Computed values

Formula, Symmetry, Case, expt., Method, V/N [Å^3/atom]
Pd3In, #221, uniaxial strain ε = -0.8% along [111], -, SevenNet-l3i5 (machine-learned potential), 16.5
Pt6AgAu, #123, +1.5% (001) biaxial strain, -, DFT-PBEsol, 15.6
TiAl2, Pmmn, +1.5% biaxial strain in the (001) plane, unstrained TiAl2 (Cmmm): volume = 16.09 Å³/atom (diffraction), DFT-PBEsol, 16.6
Sc2Sb4O8BrCl, #139, -, -, rSCAN, 15.0